formula  space group  measured  theory  Eg (QSGW with vertex corrections) [eV]  lowest direct QP bandgap (QSGW incl. vertex correction) [eV]
Li3TaO4  Pmn21  Li3TaO4 (alloy, Fm-3m): band gap 4.65 eV, smallest direct gap 4.95 eV (diffuse reflectance)  QSGW with the vertex  9.05  9.27
tetragonal ZnSiSb2  I-42d  -  QSGW with the vertex  1.27  1.42